Calculated properties

| compound | symmetry | system | functional | result | observed |
|---|---|---|---|---|---|
| SrCrO4 | Ia-3d | - | HSE06 | calculated energy gap 4.12 eV | SrCrO4 (P21/c): band gap 2.44 eV (powder, UV-visible diffuse reflectance) |
| RbHgF3 | Pnma | - | HSE06 | total magnetic moment per atom 0.00 μB/atom | - |
| half-Heusler NiSnZr | - | - | r²SCAN | total magnetic moment per atom 0.00 μB/atom | - |
| La<sub>4</sub>OSb<sub>2</sub>(112) surface | I4/mmm | - | RPBE | RPBE molecular adsorption energy of N<sub>2</sub> -1.52 eV | - |
| GaAsO4 | Pna21 | - | r²SCAN | ρ 3.40 g cm⁻³; energy relative to competing phases 27 meV per atom; energy of cohesion 4.47 eV atom⁻¹ | GaAsO4 (hexagonal, P3121): density 4.2 g/cm³ |
| Cl<sub>3</sub>HfTe | P2/c | - | r²SCAN | ρ 4.37 g cm⁻³; energy relative to competing phases 79 meV per atom; energy of cohesion 4.16 eV atom⁻¹ | - |
| Au<sub>5</sub>In intermetallic | R32 | (01-12) surface plane | r2SCAN+rVV10 | surface energy σ 1.11 J m-2 | - |
| barium lanthanum oxide Ba<sub>7</sub>LaO<sub>8</sub> | Fm-3m | - | r2SCAN+rVV10 | bulk elastic modulus 86 GPa | - |
| Cu<sub>3</sub>Ge<sub>2</sub>LiO<sub>6</sub> | C2/m | - | HSE06 | calculated smallest valence-to-conduction band separation at the same k-point 2.48 eV; calculated fundamental gap including spin–orbit effects 2.48 eV; ρ 5.81 g cm⁻³; energy relative to competing phases -21 meV per atom | - |
| BaLaNO<sub>3</sub>Si(001) surface | Pnma | - | r²SCAN | r2SCAN molecular adsorption energy of H<sub>2</sub> -0.15 eV | - |
| nickel bismuth antimonide Ni<sub>6</sub>BiSb<sub>5</sub> | P-62m | (21-32) surface plane, slab: large | RPBE | adsorption energy of atomic hydrogen at the GGA-RPBE level 0.04 eV; adsorption energy of atomic sulfur at the GGA-RPBE level -0.82 eV; RPBE adsorption energy difference E<sub>ads</sub>(H) − E<sub>ads</sub>(S) 0.86 eV | - |
| Ca<sub>2</sub>Cu<sub>2</sub>Si<sub>3</sub>SrZn(101) surface | Cmcm | - | LDA | E<sub>vac</sub> − E<sub>F</sub> 3.66 eV | - |
| NbMn intermetallic | Pm-3m | (210) surface plane, no spin | r²SCAN | E<sub>vac</sub> − E<sub>F</sub> 4.02 eV | - |
| barium mercury selenide BaHgSe<sub>2</sub> | I4/mcm | - | r2SCAN+rVV10 | enthalpy of formation -1.32 eV atom⁻¹ | - |
| Rb2NiTeO6 | P-3m1 | - | B3LYP | calculated smallest valence-to-conduction band separation at the same k-point 3.64 eV; ρ 4.28 g cm⁻³; energy relative to competing phases 93 meV per atom | - |
| gadolinium aluminum oxide GdAl<sub>22</sub>O<sub>34</sub> | P-1 | - | r²SCAN | ρ 3.53 g cm⁻³; energy relative to competing phases 62 meV per atom; energy of cohesion 6.40 eV atom⁻¹ | - |
| MgZnS2 | Pna21 | - | r²SCAN | rigidity modulus 26 GPa; E-modulus 70 GPa | - |
| C<sub>12</sub>LiO<sub>11</sub>TaTi<sub>20</sub> | P31m | - | PBEsol | total magnetic moment per atom 0.00 μB/atom | - |
| BaSrIr intermetallic | P2<sub>1</sub>/m | (001) surface plane | r2SCAN+rVV10 | surface energy σ 0.33 J m-2 | - |
| potassium ruthenium germanide KRu<sub>2</sub>Ge<sub>5</sub> | I4/mcm | - | r²SCAN | calculated energy gap 0.00 eV | - |
| KNbSe2 | P63/mmc | - | r2SCAN+rVV10 | rigidity modulus 41 GPa; E-modulus 102 GPa | - |
| LaTh<sub>2</sub>Ni intermetallic | Pnma | - | r2SCAN+rVV10 | average volume per atom 27.4 Å3/atom | - |
| Co<sub>2</sub>Nb<sub>2</sub>NiSi<sub>3</sub>Ti | P3m1 | - | r²SCAN | ρ 6.30 g cm⁻³; energy relative to competing phases 64 meV per atom; energy of cohesion 5.76 eV atom⁻¹ | - |
| Mg2Ga2Te2S3 | P-3m1 | Li on Mg's site | r2SCAN+rVV10, against HSE06's band edges | deepest defect energy level (above the VBM or below the CBM, whichever is closer) 0.19 eV; acceptor ionisation energy (E<sub>A</sub> − E<sub>V</sub>) 0.19 eV; classical capture barrier 0.79 eV; peak position of the acceptor luminescence band 1.32 eV | - |